{"formula": "MgLaPt4Al2", "sg": "R-3m", "case": "neutral La-on-Mg antisite, 32-atom cell", "xc": "DFT (PBEsol)", "density of states within about 0.4 eV of the Fermi energy [states/eV per atom]": 0.418}
{"formula": "Mg4PdZn2", "sg": "R-3m", "case": "(0001) surface, 21.6 Å film", "xc": "HISS", "density of states within about 0.2 eV of the Fermi energy [states/eV per atom]": 0.285}
{"formula": "ordered In0.25Ga0.75Se", "sg": "Pmm2, no. 25", "case": "P_Se (site 2 of 4), 1/16 substitution", "xc": "rVV10", "remark": "doubtful: the moment doesn't fit the electron count, so bands are partly filled on this k-mesh", "calculated energy gap between occupied and unoccupied states [eV]": 0.000}
{"formula": "Nb3V2C2N3", "sg": "P3m1, no. 156", "case": "neutral v_N (next to 6 Nb), vs. pure elements, 40 atoms/cell", "xc": "hybrid DFT (HSE06)", "remark": "doubtful: it includes the strain energy of another functional's geometry", "energy of formation [eV]": 3.26}
{"formula": "Pd3S", "sg": "Cmcm, no. 63", "xc": "hybrid DFT (HSE06)", "remark": "doubtful: it includes the strain energy of another functional's geometry", "heat of formation [eV/atom]": -0.39}
{"formula": "Sr2AgGa4Ge3", "sg": "C222, no. 21", "case": "In_Ga (site 2 of 3), 1/12 substitution", "xc": "DFT (r2SCAN)", "density of states within about 0.4 eV of the Fermi energy [states/eV per atom]": 0.289}
{"formula": "InCuBi", "sg": "F-43m, no. 216", "xc": "DFT (r2SCAN)", "remark": "doubtful", "density of states within about 0.4 eV of the Fermi energy [states/eV per atom]": 0.504}
{"formula": "SrCu2O2", "sg": "I4_1/amd, no. 141", "xc": "hybrid DFT (HSE06)", "unit-cell parameter a [Å]": 5.498, "c [Å]": 9.834, "D_calc [g/cc]": 5.513, "average distance from each atom to its closest neighbor [Å]": 1.968, "mean interatomic distance between strontium and its 6 nearest neighbouring atoms [Å]": 2.651, "experimental value": "a = 5.48, c = 9.82 Å, density = 5.51 g/cm³ (single crystal, direct density measurement)"}
{"formula": "(100) K2CdSiTe4 surface", "sg": "I-42m, no. 121", "case": "4.2-Å-thick slab", "xc": "EV93", "electron affinity [eV]": 2.96}
{"formula": "Er3GaO", "sg": "Pm-3m", "xc": "DFT (PBEsol)", "V/N [A^3/atom]": 20.1}
{"formula": "Sm3SbO3", "sg": "C2/m, no. 12", "xc": "PET-OMat-S (machine-learned potential)", "V/N [A^3/atom]": 20.3, "experimental value": "volume = 19.74 Å³/atom (293 K, diffraction)"}
{"formula": "ordered In0.5Al0.5P0.25As0.75", "sg": "P3m1, no. 156", "xc": "WC", "calculated minimum direct energy gap [eV]": 0.576}
{"formula": "Rb2SrSn2Se4", "sg": "C2/m, no. 12", "xc": "hybrid DFT (HSE06)", "V/N [A^3/atom]": 33.8}
{"formula": "alpha-TiAu", "case": "Na_Ti, 1/16 substitution", "xc": "DFT (r2SCAN)", "density of states within about 0.4 eV of the Fermi energy [states/eV per atom]": 0.665}
{"formula": "Hf2TiNi4Si4", "sg": "Immm, no. 71", "case": "Ag_Ni, 1/12 substitution", "xc": "DFT (PBEsol)", "substitution energy [eV]": 2.13}
{"formula": "SrAgSbSe3", "sg": "P2_1/m, no. 11", "xc": "DFT (PBEsol)", "heat of formation [eV/atom]": -0.79}
{"formula": "ordered Sn0.125Ge0.75Si0.125", "sg": "Cm, no. 8", "xc": "GFN1-xTB (tight binding)", "density of states within about 0.4 eV of the Fermi energy [states/eV per atom]": 0.080}
{"formula": "GaS", "sg": "R-3m", "case": "Ti substituting for Ga, 25% Ti", "xc": "HLE17", "calculated energy gap between occupied and unoccupied states [eV]": 0.000}
{"formula": "(10-11) SrPtO3 surface", "sg": "R-3, no. 148", "case": "9.2-Å-thick slab", "xc": "hybrid DFT (HSE06)", "calculated band gap [eV]": 1.31}
{"formula": "tetragonal scheelite BiVO4", "sg": "I41/a", "case": "Re substituting for V, 1 in 4", "xc": "DFT (PBEsol)", "c [Å]": 11.44, "⟨d⟩ from the doped site to its 4 NNs [Å]": 1.844, "relative change in mean atomic volume [%]": 1.369}
{"formula": "CsK3Te2Cl8I4", "sg": "P-4m2", "xc": "hybrid DFT (HSE06)", "calculated band gap [eV]": 2.22}
{"formula": "Ba2CuO2ClBr", "sg": "Fmm2", "xc": "mTASK", "density of states within about 0.4 eV of the Fermi energy [states/eV per atom]": 0.130}
{"formula": "CaZn2GaAl", "sg": "I-4m2", "case": "(100) surface, 4.1 Å film", "xc": "PET-OMat-S (machine-learned potential)", "specific surface energy [J/m^2]": 0.85}
{"formula": "GeSi3C3Sn", "sg": "Pm, no. 6", "case": "Sb_Sn, 1/4 substitution", "xc": "optPBE-vdW", "density of states within about 0.4 eV of the Fermi energy [states/eV per atom]": 0.095}
{"formula": "(001) Rh4Co surface", "sg": "C2/m, no. 12", "case": "16.8-Å-thick slab", "xc": "DFT (r2SCAN)", "density of states within about 0.2 eV of the Fermi energy [states/eV per atom]": 1.336, "spin polarisation near the Fermi level [%]": -1.69, "largest atomic spin magnetic moment [Bohr magnetons]": 2.194}
{"formula": "(11-20) MnCo3 surface", "sg": "P-6m2, no. 187", "case": "6.1-Å-thick slab", "xc": "hybrid DFT (HSE06)", "remark": "doubtful: it includes the strain energy of another functional's geometry", "specific surface energy [J/m^2]": 0.22}
{"formula": "Mg3Ni2In2", "sg": "R-3m, no. 166", "case": "neutral V_In, 28-atom simulation cell", "xc": "DFT (PBEsol)", "density of states within about 0.4 eV of the Fermi energy [states/eV per atom]": 0.410}
{"formula": "(110) Ti2VSn surface", "sg": "P4/mmm, no. 123", "case": "7.0-Å-thick slab", "xc": "DFT-LDA", "remark": "doubtful: it includes the strain energy of another functional's geometry", "specific surface energy [J/m^2]": 1.86}
{"formula": "CuSiO3", "sg": "Pmma", "case": "Sn substituting for Si, 1 in 6", "xc": "rVV10", "remark": "not the ground state; doubtful: two programs disagree under rVV10", "total spin magnetic moment of the cell [Bohr magnetons]": 6}
{"formula": "(001) Ba2ScO4 surface", "sg": "I4/mmm, no. 139", "case": "13.2-Å-thick slab", "xc": "hybrid DFT (HSE06)", "density of states within about 0.2 eV of the Fermi energy [states/eV per atom]": 0.771}
{"formula": "ordered Hf0.8Zr0.2Se2", "sg": "C2/m, no. 12", "case": "neutral V_Hf (site 2 of 2), vs. pure elements, 45 atoms/cell", "xc": "rVV10", "remark": "doubtful: the cell, or its vacuum, may be too small for this result", "energy of formation [eV]": 6.09}
{"formula": "ordered Ge2.5Si4.5C", "sg": "Pm, no. 6", "case": "neutral V_C (next to 4 Si), vs. pure elements, 32 atoms/cell", "xc": "MACE-MPA-0 (machine-learned potential)", "energy of formation [eV]": 0.63}